Simulation summary

1. Lu₃Sb₂Se (space group P3̄m1): DFT (r2SCAN) ρ 9.01 g/cm^3, energy relative to competing phases 13 meV/atom, atomisation energy per atom 4.84 eV per atom, DOS at the Fermi level 0.25 per eV per atom
2. monoclinic SrBiO₃: DFT (r2SCAN) cell volume per atom 15 Å^3/atom [observed: volume 15.38 Å³/atom (diffraction)]
3. (112̄2) Hf₅Sn₃ surface (space group P6₃/mcm): r2SCAN+rVV10 workfunction 4.0 eV
4. Th3C2O (space group Immm): anisotropic Eliashberg theory in PBEsol anisotropic Eliashberg T_c 2.2 K